Calculated properties

MgYRhCu (F-43m)
functional: PET-OMat-S (machine-learned potential)
minimum optical phonon frequency ω_min at the Γ point (imaginary modes negative): 86.45 cm-1

TaNb2TiN4 (P3m1)
functional: r2SCAN
density of electronic states g(E) within roughly 0.2 eV on either side of the Fermi level: 0.328 states/eV per atom

Li5InO4 (P2/m)
functional: r2SCAN
remark: doubtful
hole effective mass (harmonic mean over directions): 1.818 m₀

InGaAl2N4 (C2/m), P = 8 GPa
functional: MACE-MPA-0 (machine-learned potential)
remark: without LO-TO splitting
top zone-centre optical mode: 693 cm-1

dititanium carbide (Ti2C) (P4_2/mnm)
functional: r2SCAN
product of resistivity and electron mean free path along the c direction: 8.823 10⁻¹⁶ Ω m²

SbAsS3 (Pmn2_1)
functional: rVV10
minimum optical phonon frequency ω_min at the Γ point (imaginary modes negative): -50.11 cm-1

Sn2PtS4Se2 (C2/m)
functional: r²SCAN+D3(BJ)
d_min(S–first shell): 2.387 Å
longest S–neighbour distance in the first coordination sphere: 2.591 Å

Ga3AlP4 (R3m), ε_[0001] = -0.8%, uniaxial
functional: HSE06
calculated minimum direct band gap: 2.572 eV

TaRh2 (Cmcm), -1.2% biaxial strain parallel to (010)
functional: PBEsol
atomic volume: 15 A^3/atom

SrIn2P2 (R-3m)
functional: r2SCAN
electron effective mass: 0.10 m₀

NaNbO2 (R3m)
functional: PBEsol
static dielectric constant κ: 11

CaO (P63/mmc)
functional: r2SCAN
remark: without LO-TO splitting
top zone-centre optical mode: 535 cm-1
measured: CaO (Fm-3m): highest zone-centre phonon 311 cm⁻¹